Simulation summary

We ran r2SCAN on a (111)-oriented surface of Al24Pt9Y4 in Amm2 and found that its γ_surf is 1.7 J/m².
We ran BEEF-vdW on Al4Ba6Mg19 in F-43m and found that its crystallographic density D_x is 2.79 g/cm³, its E_hull (compound itself excluded from the hull) is 5 meV/atom and its electronic DOS g(E_F) is 0.53 per eV per atom.
When a (111)-oriented surface of Ta2Si (ditantalum silicide) in I4/mcm is calculated with r2SCAN, the γ_surf is 2.8 J/m².
When TiTa2N2 in R-3m is calculated with r2SCAN, the G-modulus is 129 GPa and the Young modulus is 337 GPa.
When CsCl-type LiPd in Pm-3m is calculated with r2SCAN, the mean atomic volume is 13 Å^3/atom. In experiments on LiPd (Pm-3m), the volume is 13.31 Å³/atom (diffraction).
We ran PBEsol on Zr30BeIn4Bi18N in P31m and found that its B_0 is 104 GPa.
We ran r2SCAN on Al2MoTi in P4/mmm and found that its ΔH_f is -0.3 eV atom⁻¹.
We ran r²SCAN+rVV10 on KBa4Sb3 in Pnma and found that its mean atomic volume is 42 Å^3/atom.
When CrB-type yttrium monosilicide in Cmcm is calculated with r2SCAN, the crystallographic density D_x is 4.47 g/cm³, the E_hull (compound itself excluded from the hull) is -77 meV/atom, the cohesive energy per atom is 5.30 eV atom⁻¹ and the electronic DOS g(E_F) is 0.47 per eV per atom. As measured, YSi (Cmcm) has a density of 4.53 g/cm³ (X-ray).
When ordered GeTe0.75Se0.25 in R3m is calculated with HSE06, the calculated E_g (direct) is 0.48 eV and the calculated E_gap with SO coupling is 0.42 eV.
When a (100)-oriented surface of AlBe10Cl3F20 in C2 is calculated with r2SCAN, the γ_surf is 0.2 J/m².
We ran r2SCAN on N7Sc4Ti4 in R3m and found that its magnetic moment is 0.0 Bohr magnetons per atom.
When AlB4Ta in P6/mmm is calculated with r2SCAN, the B_0 is 239 GPa.
When Ag2CuGaS4 in I-42m is calculated with r2SCAN, the mean atomic volume is 21 Å^3/atom.
We ran r2SCAN on a (100)-oriented surface of GePtZr in F-43m and found that its γ_surf is 2.0 J/m².
When Ba2CuO4Sc in P4/mmm is calculated with HSE06, the magnetic moment is 0.0 Bohr magnetons per atom.
When H6MgS14Sc8Se2 in C2 is calculated with r2SCAN, the ΔH_f is -1.5 eV atom⁻¹.
When C3HfNbTa in Imm2 is calculated with r2SCAN, the ΔH_f is -0.8 eV atom⁻¹.
When orthorhombic platinum silicide is calculated with r2SCAN, the mean atomic volume is 15 Å^3/atom. When it is measured, the volume is 14.79 Å³/atom (diffraction).
We ran HSE06 on Ge4Re3Te3 in Im-3m and found that its calculated E_g is 1.1 eV.
We ran r2SCAN on CuIrPt6Si4 in P-42m and found that its mean atomic volume is 15 Å^3/atom.
We ran r2SCAN on Ni7PtSi8 in P-1 and found that its B_0 is 182 GPa.
When a (12-32)-oriented surface of Cu3GaMg2 in R-3m is calculated with r2SCAN, the work function Φ is 4.1 eV.
When orthorhombic Na2CrO4 in Cmcm is calculated with revTPSS, the magnetic moment is 0.0 Bohr magnetons per atom.